{"formula": "cesium bromide", "sg": "P63/mmc", "xc": "LDA", "calculated smallest direct gap [eV]": 3.884, "lab value": "CsBr (Pm-3m): band gap 7.18 eV"}
{"formula": "4H-silicon carbide", "case": "(11-20) biaxial strain, ε = +0.8%", "xc": "HSE06", "calculated smallest direct gap [eV]": 4.341, "lab value": "unstrained SiC (cubic, F-43m): smallest direct gap 6.0 eV (300 K)"}
{"formula": "Sr2ZnWO6", "sg": "P21/c", "case": "-1% biaxial strain in the (001) plane", "xc": "HSE06@PBE", "calculated smallest direct gap [eV]": 5.066}
{"formula": "In2MgS2Se2", "sg": "C2", "xc": "PBE0@PBE", "calculated smallest direct gap [eV]": 3.079}
{"formula": "Ba2LaNbO6 (barium lanthanum niobium oxide)", "sg": "C2/m", "xc": "GW (G0W0@PBE)", "calculated smallest direct gap [eV]": 4.670}
{"formula": "Mg2ZnO3", "sg": "P-3m1", "case": "+3% biaxial strain in the (0001) plane", "xc": "PBEsol", "calculated smallest direct gap [eV]": 2.901}
{"formula": "ordered AlP0.5As0.5", "sg": "R3m", "xc": "GW (G0W0@PBE)", "calculated smallest direct gap [eV]": 2.964}
{"formula": "zincblende zinc sulfide", "sg": "F-43m", "xc": "GW (G0W0@PBE)", "calculated smallest direct gap [eV]": 3.343, "lab value": "band gap 3.54 eV (β, 300 K)"}
{"formula": "ScInGa2O6 (scandium indium gallium oxide)", "sg": "P3m1", "case": "under an applied pressure of 2 GPa", "xc": "HSEsol", "calculated smallest direct gap [eV]": 3.637}
{"formula": "RuAl2 intermetallic", "sg": "Fddd", "case": "+1% uniaxial strain parallel to [100]", "xc": "r2SCAN", "calculated smallest direct gap [eV]": 1.317}
{"formula": "potassium tetrabromoplatinate(II)", "sg": "P4/mmm", "case": "+2.4% biaxial (001) strain at constant perpendicular cell length", "xc": "B3LYP", "calculated smallest direct gap [eV]": 3.187}
{"formula": "Zn4HgS3Se2", "sg": "Cm", "case": "(0001) biaxial strain, ε = +1%", "xc": "WC", "calculated smallest direct gap [eV]": 0.239}
{"formula": "WSSe", "sg": "Cm", "case": "(100) biaxial strain, ε = -0.8%", "xc": "GFN1-xTB (tight binding)", "calculated smallest direct gap [eV]": 1.573, "lab value": "WSSe (alloy, P63/mmc): optical gap 1.77 eV (1 layer, micro-photoluminescence peak)"}
{"formula": "PtAs2", "sg": "Pa-3", "xc": "r2SCAN", "calculated smallest direct gap [eV]": 1.120}
{"formula": "Al3As2P", "sg": "P3m1", "xc": "HSE06", "calculated smallest direct gap [eV]": 3.019}
{"formula": "BC2N", "sg": "Pmm2", "case": "+4.5% uniaxial strain parallel to [010]", "xc": "HSE06@PBE", "calculated smallest direct gap [eV]": 2.486}
{"formula": "Ag2TaNbO6 (silver tantalum niobium oxide)", "sg": "R-3", "case": "+2% uniaxial strain parallel to [0001]", "xc": "HSE06@PBE", "calculated smallest direct gap [eV]": 3.433}
{"formula": "TiHfPbSrO6", "sg": "Pmmm", "case": "in the BaSrHfTiO6 lattice", "xc": "PBE", "calculated smallest direct gap [eV]": 2.397}
{"formula": "cubic perovskite cesium zinc trifluoride", "xc": "r2SCAN", "calculated smallest direct gap [eV]": 5.324}
{"formula": "ZrSiC2", "sg": "R3m", "case": "+0.75% uniaxial strain along [0001]", "xc": "HSE06@PBE", "calculated smallest direct gap [eV]": 1.823}
{"formula": "ordered As2Se1.5S1.5", "case": "isolated sheet, uniaxial Δa/a0 = +4%, with a the shortest lattice vector", "xc": "PBE0@PBE", "calculated smallest direct gap [eV]": 3.620}
{"formula": "α-PbO2-type tin dioxide", "xc": "LDA", "calculated smallest direct gap [eV]": 1.200, "lab value": "SnO2 (Pbcn): band gap 3.74 eV (film, optical transmission)"}
{"formula": "Cu2InGaO4 (copper indium gallium oxide)", "sg": "P-3m1", "xc": "PBE+U", "calculated smallest direct gap [eV]": 1.504}
{"formula": "InGa2AlO6", "sg": "R3", "xc": "PBEsol", "calculated smallest direct gap [eV]": 2.753}